r2SCAN run on (01-18)-oriented Ti₄CN₃ surface [R-3m] finished: E_vac − EF = 3.04 eV
r2SCAN run on C40 TaSi2 [P6422], (10-11) surface finished: E_vac − EF = 4.66 eV; vs experiment: TaSi2 (P6422): work function 4.75 eV
r2SCAN run on (110)-oriented YbNiSi₂ surface [Cmcm], without spin polarization finished: E_vac − EF = 3.23 eV
r2SCAN run on (20-1)-oriented Sc₃ZnAl₇Ge surface [P-1] finished: E_vac − EF = 4.27 eV
r2SCAN run on (210)-oriented orthorhombic MnCoGe surface finished: E_vac − EF = 4.60 eV
r2SCAN run on (21-30)-oriented CaPd₅ surface [P6/mmm] finished: E_vac − EF = 4.08 eV
r2SCAN run on (211)-oriented RhGa₈ surface [I4/mcm] finished: E_vac − EF = 4.36 eV
PBEsol run on (101)-oriented manganese aluminum boride MAB phase surface finished: E_vac − EF = 4.96 eV
r2SCAN run on Ti2V5C4N3 [R-3m], (01-12) surface finished: E_vac − EF = 4.03 eV
PBEsol run on (110)-oriented Ta₅VRe₄ surface [P4/mmm] finished: E_vac − EF = 4.72 eV
r2SCAN run on (113)-oriented Fe₈Co₃Ga surface [P4/mmm] finished: E_vac − EF = 4.87 eV
r2SCAN run on (01-18)-oriented Sc₂B₂O surface [R-3m] finished: E_vac − EF = 3.32 eV
r²SCAN+rVV10 run on (041)-oriented La₂RuN₃ surface [C2/c] finished: E_vac − EF = 3.17 eV
LDA run on (110)-oriented PtSbSe surface [P2₁3] finished: E_vac − EF = 5.20 eV
PBEsol run on (10-12)-oriented Y₂InThN₂ surface [P6₃/mmc] finished: E_vac − EF = 2.82 eV
r2SCAN run on (001)-oriented Hf₂Zr₂CuAu surface [P4/mmm] finished: E_vac − EF = 4.47 eV
r2SCAN run on (103)-oriented ReTc₂Si surface [P4/mmm] finished: E_vac − EF = 4.55 eV
r2SCAN run on Fe3Pt [Fm-3m], (211) surface finished: E_vac − EF = 4.39 eV
r2SCAN run on LaNiN [P42/mmc], (100) surface, no spin finished: E_vac − EF = 2.17 eV
r2SCAN run on (011)-oriented BaPd₃Sb₄ surface [Cmcm] finished: E_vac − EF = 4.02 eV
r2SCAN run on (001)-oriented TlCu₂Se₂ surface [I4/mmm] finished: E_vac − EF = 3.65 eV
r2SCAN run on (010)-oriented NiGeTe surface [Pca2₁], without spin polarization finished: E_vac − EF = 4.28 eV
r2SCAN run on (041)-oriented Pt₃Al₄Si₄ surface [Ibam] finished: E_vac − EF = 4.82 eV
r2SCAN run on (100)-oriented Pt₃Si₂ surface [P2₁/m] finished: E_vac − EF = 5.22 eV
r2SCAN run on (114)-oriented TaW₃ surface [Immm] finished: E_vac − EF = 4.38 eV
PBEsol run on (113)-oriented ordered Hf₀.₅Ti₀.₅Pt₂Zn surface [P4/mmm] finished: E_vac − EF = 4.63 eV
r2SCAN run on (110)-oriented Li₂PtSb surface [F-43m] finished: E_vac − EF = 4.10 eV
r²SCAN+rVV10 run on (11-24)-oriented HfTaAs₂ surface [P-6m2] finished: E_vac − EF = 4.11 eV
r2SCAN run on (001)-oriented LaIr₂Si₂ surface [I4/mmm] finished: E_vac − EF = 2.28 eV
r2SCAN run on (221)-oriented YMgB₄ surface [Cmmm] finished: E_vac − EF = 3.64 eV
r2SCAN run on (11-22)-oriented ZrAg₂ surface [P6/mmm] finished: E_vac − EF = 3.96 eV
r²SCAN+rVV10 run on Ac2AgIn [Fm-3m], (110) surface finished: E_vac − EF = 3.23 eV